At the GW (G₀W₀@r2SCAN) level, a neutral Hf-on-Cd antisite (site 3 of 3) in Cd3Ga2HfO8 (space group Cm) (28-atom cell) shows a computed widest gap near the Fermi level of 1.315 eV and a computed gap between filled and empty levels of 1.181 eV.
According to HISS, Li5PbNb2O8 (space group P2) (far pair) has a computed widest gap near the Fermi level of 1.901 eV and a computed gap between filled and empty levels of 1.106 eV.
According to mBEEF, Zn substituting for Au (Zn_Au) in KAuSe (space group Cmcm, No. 63) (1 in 8) (remark: doubtful: a missing or small moment may come from starting with too little spin, or none) has a computed widest gap near the Fermi level of 1.883 eV and a computed gap between filled and empty levels of 0.000 eV.
At the HSE06 hybrid DFT level, Br substituting for S (Br_S) (3-fold site) in TlCuHfS3 (space group Cmcm, No. 63) (1 in 18) (remark: doubtful) shows a computed widest gap near the Fermi level of 1.440 eV, a net spin moment of the cell of 1 μB and a largest spin moment on one atom of 0.126 μB.
According to r2SCAN meta-GGA, Ge substituting for Sb (Ge_Sb) (site 1 of 3) in In2Ga3AlSb6 (space group P-4m2, No. 115) (1 in 12) has a computed widest gap near the Fermi level of 0.316 eV and a computed gap between filled and empty levels of 0.000 eV.
At the HSE06 hybrid DFT level, a neutral O vacancy (V_O) (3-fold site) in BaAl2Ti2O8 (space group P-3, No. 147) (26-atom cell) shows a computed widest gap near the Fermi level of 3.164 eV and a computed gap between filled and empty levels of 3.164 eV.
According to HSE06 hybrid DFT, a neutral Br interstitial in CsGeBrI2 (space group P1) (30-atom cell) has a computed widest gap near the Fermi level of 1.099 eV and a computed gap between filled and empty levels of 0.000 eV.
According to DD-PBE0, Bi substituting for Ge (Bi_Ge) in zinc germanate (space group I41/amd, No. 141) (1 in 4) (remark: doubtful) has a computed widest gap near the Fermi level of 0.503 eV, a net spin moment of the cell of 0.500 μB and a largest spin moment on one atom of 0.089 μB. In the lab, undoped Zn2GeO4 (R-3) shows a band gap of 4.9 eV (300 K).
According to HSE06 hybrid DFT, TlSbP2S6 (space group P21, No. 4) has a computed widest gap near the Fermi level of 3.038 eV and a computed gap between filled and empty levels of 3.038 eV. Measurements on it find a band gap of 2.34 eV (powder, diffuse reflectance).
At the HSE06 hybrid DFT level, barium metatantalate (space group P4/mmm, No. 123) shows a computed widest gap near the Fermi level of 3.657 eV and a computed gap between filled and empty levels of 3.657 eV. Experimentally, BaTa2O6 (orthorhombic) has a band gap of 4.1 eV.
According to DD-r2SCANH, Ni substituting for Mo (Ni_Mo) in scheelite-type strontium molybdate (space group I41/a, No. 88) (1 in 4) has a computed widest gap near the Fermi level of 3.288 eV, a computed gap between filled and empty levels of 3.288 eV, a net spin moment of the cell of 4 μB and a largest spin moment on one atom of 0.889 μB.
According to HSE06 hybrid DFT, a neutral Tl vacancy (V_Tl) (site 3 of 3) in Tl3TiOF5 (space group P1, No. 1) (30-atom cell) has a computed widest gap near the Fermi level of 2.703 eV, a computed gap between filled and empty levels of 1.591 eV, a net spin moment of the cell of 1 μB and a largest spin moment on one atom of 0.253 μB.
At the SCAN0 level, orthorhombic bismuth metasilicate (space group Cmc21, No. 36) shows a computed widest gap near the Fermi level of 4.974 eV and a computed gap between filled and empty levels of 4.974 eV.
According to HSE06 hybrid DFT, InBiTe (space group Pnma) has a computed widest gap near the Fermi level of 1.006 eV and a computed gap between filled and empty levels of 1.006 eV.
According to GGA-PBEsol, a neutral Cs vacancy in CsRbAg2HfSe4 (space group P2) (36-atom cell) has a computed widest gap near the Fermi level of 1.741 eV and a computed gap between filled and empty levels of 0.000 eV.
At the mBEEF level, Pt2AgSe3 (space group P-3m1, No. 164) shows a computed widest gap near the Fermi level of 0.272 eV and a computed gap between filled and empty levels of 0.272 eV.
According to GGA-PBEsol, Te substituting for S (Te_S) (3-fold site) in NaH2S2O4 (space group C2, No. 5) (1 in 8) has a computed widest gap near the Fermi level of 2.065 eV and a computed gap between filled and empty levels of 2.065 eV.
According to GW (G₀W₀@r2SCAN), a neutral F interstitial (F_i) in CaAgAsO4 (space group I-4, No. 82) (28-atom cell) (remark: doubtful) has a computed widest gap near the Fermi level of 2.370 eV.
At the HSE06 hybrid DFT level, a neutral Y vacancy (V_Y) (next to 2 N and 4 O) in Y3NO3 (space group R-3m, No. 166) (28-atom cell) (remark: doubtful: the moment doesn't fit the electron count, so bands are partly filled on this k-mesh) shows a computed widest gap near the Fermi level of 1.479 eV, a computed gap between filled and empty levels of 0.000 eV, a net spin moment of the cell of 2 μB and a largest spin moment on one atom of 0.744 μB.
According to r2SCAN meta-GGA, ScMoO4F (space group C2/m, No. 12) has a computed widest gap near the Fermi level of 4.173 eV and a computed gap between filled and empty levels of 4.173 eV.
According to HSE06 hybrid DFT, Ge substituting for In (next to 4 As) in In2PAs (space group Pmn21) (1 in 16) has a computed widest gap near the Fermi level of 0.468 eV and a computed gap between filled and empty levels of 0.000 eV.
According to DD-RSH-CAM, a neutral O vacancy (site 1 of 6) in MgSc6HfO12 (space group C2) (40-atom cell) has a computed widest gap near the Fermi level of 3.867 eV and a computed gap between filled and empty levels of 3.180 eV.
According to r2SCAN meta-GGA, Li substituting for Zn (Li_Zn) in Zn3Si3WO12 (space group R3, No. 146) (1 in 6) has a computed widest gap near the Fermi level of 3.115 eV and a computed gap between filled and empty levels of 0.649 eV.
According to r2SCAN+rVV10, Br substituting for I (Br_I) (site 2 of 4) in molybdenum triiodide (space group Pmmn, No. 59) (1 in 24) has a computed widest gap near the Fermi level of 1.734 eV and a computed gap between filled and empty levels of 1.734 eV.
According to r2SCAN meta-GGA, a neutral N vacancy (V_N) in SrTaNO2 (space group I4cm, No. 108) (40-atom cell) has a computed widest gap near the Fermi level of 1.197 eV and a computed gap between filled and empty levels of 0.000 eV. Measurements on undoped SrTaNO2 (perovskite, I4/mcm) find a band gap of 2.2 eV.
According to HSEsol, Ni substituting for Ag (Ni_Ag) in chalcopyrite silver gallium telluride (1 in 8) (remark: doubtful: the step to a band edge, which was taken from another method's bands, may not hold here) has a computed widest gap near the Fermi level of 1.013 eV and a computed gap between filled and empty levels of 1.013 eV. Experimentally, undoped AgGaTe2 (chalcopyrite, I-42d) has a band gap of 1.32 eV (300 K).
According to BLYP+D3(BJ), a neutral Te-on-Hg antisite defect (Te_Hg) (site 2 of 2) in Cd3Hg2Te5 (space group Cm, No. 8) (30-atom cell) has a computed widest gap near the Fermi level of 0.313 eV and a computed gap between filled and empty levels of 0.313 eV.
At the rSCAN level, In substituting for Ag (In_Ag) in silver aluminium sulfide (space group P3m1, No. 156) (1 in 9) shows a computed widest gap near the Fermi level of 1.498 eV and a computed gap between filled and empty levels of 1.498 eV. When undoped AgAlS2 (chalcopyrite, I-42d) is measured, the band gap is 3.13 eV.
According to evGW@r2SCAN, scandium aluminate perovskite has a computed widest gap near the Fermi level of 8.221 eV and a computed gap between filled and empty levels of 8.221 eV.
At the optPBE-vdW level, Ga substituting for Hg (Ga_Hg) in HgZn3Se4 (space group P3m1, No. 156) (1 in 4) shows a computed widest gap near the Fermi level of 0.421 eV and a computed gap between filled and empty levels of 0.000 eV.
According to HSE06 hybrid DFT, TlHgInCl6 (space group P312) has a computed widest gap near the Fermi level of 3.724 eV and a computed gap between filled and empty levels of 3.724 eV.
According to HSEsol, a neutral In-on-Al antisite defect (In_Al) (site 3 of 3) in In2Al3As5 (space group Cm, No. 8) (30-atom cell) has a computed widest gap near the Fermi level of 1.661 eV and a computed gap between filled and empty levels of 1.661 eV.